DFT results

formula & symmetry & case & functional & remark & volume [Å^3/atom] & measured \\
\hline
AlIn$_{6}$BN$_{8}$ & P$\bar{4}$2m, no. 111 & - & MACE-MPA-0 (machine-learned potential) & - & 13.5 & - \\
Sc$_{4}$InN$_{5}$ (scandium indium nitride) & Immm, no. 71 & - & LDA & - & 11.2 & - \\
HgCuO (mercury copper oxide) & Cmme, no. 67 & - & PBEsol & - & 17.5 & - \\
tantalum monophosphide & P6$_{3}$/mmc, no. 194 & - & PBEsol & - & 15.4 & - \\
zinc-blende SiGe & F-43m & - & r²SCAN & - & 21.4 & - \\
InB$_{5}$N$_{6}$ & P$\bar{6}$2m, no. 189 & - & GFN1-xTB (tight binding) & doubtful: it relaxed to a cell whose proportions differ from the given one's by over 8% & 12.1 & - \\
calomel (dimercury dichloride) & - & (100) biaxial strain, ε = +1% & SevenNet-0+D3(BJ) (machine-learned potential) & - & 27.9 & unstrained HgCl (I4/mmm): volume 27.35 Å³/atom (diffraction) \\
ScNbGa2Sb2 & Amm2 & +2.4% biaxial strain in the (001) plane & PET-MAD-S 1.6 (machine-learned potential) & - & 20.4 & - \\
Ta-Al compound TaAl & P$\bar{6}$m2, no. 187 & - & PET-OMat-S (machine-learned potential) & - & 17.2 & - \\
CdSe & Fm-3m & - & PBEsol & - & 22.5 & CdSe (P63mc): volume 28.05 Å³/atom (diffraction) \\
MgCd2Mn3Te6 & P4/mmm & at 3 GPa & MACE-MPA-0 (machine-learned potential) & - & 25.0 & - \\
Pb$_{5}$Ge$_{11}$ (lead germanide) & P3m1, no. 156 & (0001) biaxial strain, ε = +1% & PET-OMat-S (machine-learned potential) & - & 30.3 & - \\
W$_{4}$S$_{3}$Se$_{4}$Te & Cm, no. 8 & uniaxial strain ε = +0.8% along [010] & rev-vdW-DF2 & - & 20.4 & - \\
Ti-Ag-In compound Ti$_{2}$AgIn & P4mm, no. 99 & uniaxial strain ε = +2% along [100] & PET-OMat-S (machine-learned potential) & - & 18.5 & - \\
B2NSb & P-6m2 & - & rev-vdW-DF2 & - & 15.4 & - \\
K2Mn2PAs & P4mm & - & PBE & - & 28.9 & - \\
rocksalt calcium monotelluride & Fm$\bar{3}$m, no. 225 & - & PET-OMAD-S (machine-learned potential) & - & 31.1 & volume 31.93 Å³/atom (diffraction) \\
La-Hg compound LaHg$_{5}$ & P6/mmm, no. 191 & - & PET-OMat-S (machine-learned potential) & doubtful: it relaxed to a cell whose proportions differ from the given one's by over 8% & 27.4 & - \\
rhombohedral TaBiBa$_{2}$O$_{6}$ & - & (0001) biaxial strain, ε = -1% & vdW-DF2 & - & 17.0 & - \\
WTiCP & R3m, no. 160 & - & PET-MAD-S 1.6 (machine-learned potential) & - & 12.7 & - \\
Ni-Ag-Cu compound NiAgCu$_{2}$ & P2$_{1}$/m, no. 11 & (010) biaxial strain, ε = -3% & PBEsol & - & 12.2 & - \\
simple cubic elemental silicon & - & 2.5 GPa & PBEsol & - & 15.5 & Si (Fd-3m) at ambient pressure: volume 20.02 Å³/atom (298 K, diffraction) \\
La2RuVO6 & P4/mmm & - & MACE-MPA-0 (machine-learned potential) & - & 12.5 & - \\
Co-Pd-Ni compound Co$_{3}$Pd$_{2}$Ni$_{3}$ & Pm, no. 6 & (001) biaxial strain, ε = +1% & MACE-MPA-0 (machine-learned potential) & - & 12.4 & - \\